Simulation summary

rhombohedral Zn₄HgS₂Se₃ (space group #160)
functional: SevenNet-l3i5 (machine-learned potential)
remark: without LO-TO splitting
top optical phonon: 306 cm-1

tetragonal AlLu₄Mg₃ (space group #123)
functional: AM05
volume: 23.8 Å³/atom

monoclinic AlGaY₄N₆ (space group #12)
functional: GW (G₀W₀@r2SCAN)
theoretical band gap: 1.69 eV

anti-ThCr2Si2-type BiDy₂O₂, under an applied pressure of 10 GPa
functional: DFT-HSE06
largest spin moment on one atom: 4.927 μB

tetragonal B₇NP₆ (space group #119), (001) in-plane biaxial strain of +1.5%
functional: DFT-PBEsol
theoretical band gap: 0.43 eV

orthorhombic HfNi₄Si₃ (space group #35)
functional: DFT-PBEsol
lowest optical phonon at the zone centre (negative if imaginary): 78.88 cm⁻¹

hexagonal MoVP₂ (space group #187)
functional: DFT-r2SCAN
density of states within about 0.4 eV of the Fermi level: 0.522 states/eV per atom
energy relative to the P63/mmc order: 39.94 meV/atom

YTaN2O (space group C2/m)
functional: DFT-r2SCAN
theoretical smallest direct gap: 1.146 eV
measured: YTaN2O (alloy, Pnma): band gap = 2.1 eV (diffuse reflectance)

tetragonal InN (space group #136), (001) in-plane biaxial strain of -1%
functional: DFT-HSE06
volume: 16.0 Å³/atom
measured: unstrained InN (P63mc): volume = 15.39 Å³/atom (diffraction)

rhombohedral Hg₃CdS₃Te (space group #160)
functional: DFT-PBEsol
remark: without LO-TO splitting
top optical phonon: 256 cm-1

orthorhombic Ag₂KPSe₄ (space group #23), in the KAu₂PSe₄ lattice
functional: rSCAN
mean electron mass: 0.98 m_e

rhombohedral CsI₃ (space group #166)
functional: DFT-HSE06
volume: 76.1 Å³/atom
measured: CsI3 (Pnma): volume = 47.45 Å³/atom (diffraction)